DFT results

We ran r2SCAN+D3(BJ) on Mo4SSe7 (P3m1) and found that its length of lattice vector a is 3.285 Å and its unit-cell parameter c is 25.83 Å.

When B substituting for N in HfNbCN (R3m) (1 in 7) is calculated with r2SCAN, the length of lattice vector a is 3.194 Å, the unit-cell parameter c is 15.74 Å, the average distance from the dopant site to its 6 nearest neighbors is 2.269 Å and the relative change in mean atomic volume is 1.050 %.

We ran PBEsol on MnP-type palladium monosilicide (Pnma, orthorhombic) and found that its length of lattice vector a is 5.551 Å, its b lattice parameter is 3.456 Å, its unit-cell parameter c is 6.085 Å, its theoretical density is 7.653 g/cm^3, its mean distance to the closest neighbouring atom is 2.432 Å and its min. internuclear distance is 2.432 Å. Measurements on it find a = 5.617, b = 3.391, c = 6.153 Å (diffraction, on the paper's own axes) and a density of 7.693 g/cm³ (MnP type, X-ray density).

When tetragonal HfSi5N8 (I-4, tetragonal) is calculated with r2SCAN, the length of lattice vector a is 6.661 Å and the unit-cell parameter c is 6.584 Å.

When a N atom occupying an O lattice site (N_O) (site 4 of 4) in orthorhombic MgZn2O3 (Pmm2, orthorhombic) (site fraction 1/24) is calculated with PBE, the length of lattice vector a is 3.283 Å, the b lattice parameter is 9.772 Å, the unit-cell parameter c is 4.605 Å, the average distance from the dopant site to its 4 nearest neighbors is 2.023 Å and the relative change in mean atomic volume is 0.362 %.

We ran PBEsol on a Zn atom occupying an Al lattice site (Zn_Al) (site 2 of 3) in tetragonal ordered AlP0.6Sb0.4 (I-4m2, tetragonal) (with 20% zinc) and found that its length of lattice vector a is 3.941 Å, its unit-cell parameter c is 30.11 Å, its average distance from the dopant site to its 4 nearest neighbors is 2.384 Å and its relative change in mean atomic volume is -1.291 %.

We ran PBE on a N atom occupying a C lattice site (N_C) in rhombohedral Al2CS (R3m, rhombohedral) (biaxially strained by -3.6% in the ordered crystal's own (0001) plane, 1 out of 7) and found that its length of lattice vector a is 3.332 Å, its unit-cell parameter c is 18.37 Å, its average distance from the dopant site to its 4 nearest neighbors is 1.945 Å and its relative change in mean atomic volume is -0.746 %.

When trigonal ordered Mg0.5Cd0.5S0.5Se0.5 (P3m1, trigonal) is calculated with r2SCAN, the length of lattice vector a is 4.176 Å and the unit-cell parameter c is 6.816 Å.